{"formula": "hcp metallic rhodium", "lab value": "Rh (Fm-3m): volume = 13.75 Å³/atom (diffraction)", "xc": "AM05", "V/N [Å3/atom]": 13}
{"formula": "Cu3Ni", "sg": "Pm-3m, #221", "xc": "DFT (PBEsol)", "V/N [Å3/atom]": 11}
{"formula": "SbGaSe2Te", "sg": "C2/m", "xc": "vdW-DF-C09", "V/N [Å3/atom]": 26}
{"formula": "bismuth chromite (BiCrO3)", "sg": "R32, #155", "lab value": "BiCrO3 (C2/c): volume = 11.78 Å³/atom (7 K, diffraction)", "xc": "DFT (PBE)", "V/N [Å3/atom]": 13}
{"formula": "ZrSnGe2O8", "sg": "P-1", "xc": "rigid-ion Morse (force field)", "V/N [Å3/atom]": 10}
{"formula": "β-carborundum", "lab value": "volume = 10.35 Å³/atom (diffraction)", "xc": "DFT (PBE)", "V/N [Å3/atom]": 11}
{"formula": "Ge2Si9Sn", "sg": "Cm, #8", "xc": "GFN1-xTB (tight binding)", "V/N [Å3/atom]": 23}
{"formula": "D024 HfPd3", "lab value": "volume = 15.57 Å³/atom (diffraction)", "xc": "DFT (PBE)", "V/N [Å3/atom]": 16}
{"formula": "Ge2HfSi2Ti", "sg": "F222, #22", "xc": "DFT (PBEsol)", "V/N [Å3/atom]": 16}
{"formula": "Co6Ga2HfNbTa2", "sg": "P3m1, #156", "xc": "MACE-MPA-0 (machine-learned potential)", "V/N [Å3/atom]": 13}
{"formula": "Ag9AuBi2", "sg": "Cmmm, #65", "xc": "DFT (PBEsol)", "V/N [Å3/atom]": 19}
{"formula": "Cu4OS", "sg": "P-43m, #215", "xc": "AM05", "V/N [Å3/atom]": 16}
{"formula": "B4N3P", "sg": "Cm, #8", "xc": "DFT (PBE)", "V/N [Å3/atom]": 7}
{"formula": "rock-salt caesium iodide", "lab value": "CsI (Pm-3m): volume = 47.62 Å³/atom (diffraction)", "xc": "DFT (PBE)", "V/N [Å3/atom]": 61}
{"formula": "LiSc", "sg": "P4/nmm, #129", "xc": "DFT (PBEsol)", "V/N [Å3/atom]": 22}
{"formula": "orthorhombic Sr2Si", "sg": "Pnma", "lab value": "volume = 33.35 Å³/atom (diffraction)", "xc": "PET-MAD-S 1.6 (machine-learned potential)", "V/N [Å3/atom]": 33}
{"formula": "antimony(III) selenide (Sb2Se3)", "sg": "Pnma, #62", "lab value": "volume = 27.09 Å³/atom (diffraction)", "xc": "PBE+D3(BJ)", "V/N [Å3/atom]": 26}
{"formula": "C3NbTaTi", "sg": "I4mm, #107", "xc": "SevenNet-0 (machine-learned potential)", "V/N [Å3/atom]": 11}
{"formula": "Al6As2PSb3", "sg": "Cm, #8", "xc": "PET-MAD-S 1.6+D3(BJ) (machine-learned potential)", "V/N [Å3/atom]": 25}
{"formula": "Mo2W3", "sg": "C2/m, #12", "xc": "DFT (PBE)", "V/N [Å3/atom]": 16}
{"formula": "AlGaSe4Zn", "sg": "I-4, #82", "xc": "DFT (r2SCAN)", "V/N [Å3/atom]": 24}
{"formula": "HfO6PbSrTi", "sg": "Pmmm, #47", "xc": "DFT (PBEsol)", "V/N [Å3/atom]": 13}
{"formula": "Ge3Si2Sn", "sg": "Pmn2_1, #31", "xc": "SevenNet-l3i5 (machine-learned potential)", "V/N [Å3/atom]": 24}
{"formula": "Li2SnN2", "sg": "P-3m1", "xc": "PET-MAD-S 1.6 (machine-learned potential)", "V/N [Å3/atom]": 10}
{"formula": "Sn3SiS8", "sg": "C2", "xc": "PET-OMAD-S (machine-learned potential)", "V/N [Å3/atom]": 26}
{"formula": "hcp Tc", "sg": "P63/mmc", "lab value": "volume = 14.30 Å³/atom (diffraction)", "xc": "vdW-DF", "V/N [Å3/atom]": 15}
{"formula": "Al7As2InP2Sb4", "sg": "Cm, #8", "xc": "PET-OMat-S+D3(BJ) (machine-learned potential)", "V/N [Å3/atom]": 26}
{"formula": "chalcopyrite MgSiN2", "sg": "I-42d", "xc": "MACE-MPA-0+D3(BJ) (machine-learned potential)", "V/N [Å3/atom]": 11}
{"formula": "Ta2VC3", "sg": "Immm", "xc": "DFT (PBEsol)", "V/N [Å3/atom]": 10}
{"formula": "tungsten monophosphide (WP)", "sg": "I4_1md, #109", "lab value": "WP (Pnma): volume = 14.39 Å³/atom (diffraction)", "xc": "PET-OMat-S (machine-learned potential)", "V/N [Å3/atom]": 15}
{"formula": "GeSb2Se4", "sg": "R3m, #160", "xc": "rev-vdW-DF2", "V/N [Å3/atom]": 26}
{"formula": "Al2AsBGa3Sb5", "sg": "Cm, #8", "xc": "PET-OMat-S (machine-learned potential)", "V/N [Å3/atom]": 27}